Computed values

lithium peroxide (LiO) [P-62m, No. 189], at 9 GPa by HSE06 hybrid DFT => calculated smallest direct gap 5.197 eV [experiment: LiO (P63/mmc) at ambient pressure: optical gap 3.0 eV (powder, 295 K, UV/Vis diffuse reflectance)]
bismuth oxyselenide (Bi2O2Se) [I4/mmm, No. 139] by r2SCAN meta-GGA => volume 18.6 Å³/atom [experiment: volume 18.49 Å³/atom (diffraction)]
D019 SnNi3, (0001) plane strained biaxially by +1.6% by vdW-DF3-opt1 => density of states within about 0.2 eV of the Fermi level 0.627 states/eV per atom, energy relative to the unstrained cell 5.796 meV/atom, mean in-plane stress, positive in tension 4.665 GPa
CdZr3Rh2 [Fmmm, No. 69], using the Rh2CdIn3 cell parameters by GGA-PBEsol => density of states within about 0.2 eV of the Fermi level 0.877 states/eV per atom